Simulation summary

Q: What does r²SCAN give for antiperovskite La₃InO (uniaxial strain ∥ [110]: +1.5%)?
A: The volume is 26.5 Å³ per atom.

Task: estimate the PET-MAD-S 1.6+D3(BJ) (machine-learned potential) result for ordered Hf₀.₅Zr₀.₅S₂ (space group P2/m) (biaxially strained by -1.6% in the (001) plane).
Answer: volume 21.9 Å³ per atom

Q: What does HSE06 give for MgCuPtZn₃ (space group Amm2)?
A: The volume is 15.9 Å³ per atom.

Q: What does GGA-PBEsol give for La₂Se (space group Cmc2₁)?
A: The volume is 33.1 Å³ per atom.

Q: What does HSE06 give for WTiGeSi₃ (space group P4/mmm)?
A: The volume is 14.0 Å³ per atom.

Q: What does PET-OMat-S (machine-learned potential) give for half-Heusler MgAuSn (space group F-43m)?
A: The volume is 23.1 Å³ per atom.
Experimentally, it has a volume of 21.95 Å³/atom (diffraction).

Task: estimate the HSE06 result for SrCuSeF (space group P4/nmm) (uniaxial strain ∥ [110]: -1%).
Answer: volume 18.4 Å³ per atom
When unstrained SrCuSeF (P4/nmm) is measured, the volume is 18.25 Å³/atom (diffraction).

Task: estimate the vdW-DF-cx result for Sn5SSe3Te (space group I4mm).
Answer: volume 28.0 Å³ per atom

Task: estimate the r2SCAN+SOC result for PtPd₆Ag (space group Fm3̄m).
Answer: volume 15.2 Å³ per atom

Q: What does r2SCAN+rVV10 give for ScCdNi₄ (space group F4̄3m)?
A: The volume is 13.0 Å³ per atom.

Task: estimate the r2SCAN+D4 result for ordered In₀.₅Ga₀.₅Sb₀.₇₅As₀.₂₅ (space group P3m1).
Answer: volume 30.1 Å³ per atom

Q: What does GGA-PBEsol give for Co₃Ag₂Ni₃ (space group P3m1)?
A: The volume is 12.1 Å³ per atom.

Task: estimate the GGA-PBEsol result for cubic manganese hexafluorozirconate (biaxially strained by +0.5% in the (001) plane).
Answer: volume 17.4 Å³ per atom

Task: estimate the GGA-PBEsol result for ordered Mg₀.₂₅Zn₀.₇₅GeO₃ (space group C2).
Answer: volume 11.1 Å³ per atom

Task: estimate the LDA result for In₄BiSb₃ (space group P4̄3m) (uniaxial strain ∥ [001]: +2.4%).
Answer: volume 34.7 Å³ per atom

Q: What does r²SCAN give for BeCu2SiSe4 (space group I-42m)?
A: The volume is 19.7 Å³ per atom.

Q: What does HISS+SOC give for CaRuPdIn (space group F4̄3m)?
A: The volume is 18.0 Å³ per atom.

Q: What does LDA give for Ba₃Al₂MoO₉ (space group P3̄m1)?
A: The volume is 11.9 Å³ per atom.

Task: estimate the Stillinger-Weber (force field) result for ordered ZnSe₀.₅Te₀.₅ (space group P4̄m2).
Answer: volume 25.6 Å³ per atom

Q: What does mBEEF give for ordered Sr₀.₇₅Ca₀.₂₅O (space group Pm3̄m) (uniaxial strain ∥ [001]: +1%)?
A: The volume is 16.9 Å³ per atom.

Task: estimate the OFR2 result for Y₂Si (space group Cmcm).
Answer: volume 25.5 Å³ per atom

Task: estimate the GGA-PBEsol result for ordered HgS₀.₂₅Se₀.₂₅Te₀.₅ (space group R3m).
Answer: volume 30.7 Å³ per atom

Task: estimate the r2SCAN+rVV10 result for NiTaF₆ (space group Fm3̄m) (remark: doubtful).
Answer: volume 15.9 Å³ per atom

Q: What does SevenNet-l3i5 (machine-learned potential) give for K2PbGeBr6 (space group R3) (at 3 GPa)?
A: The volume is 31.6 Å³ per atom.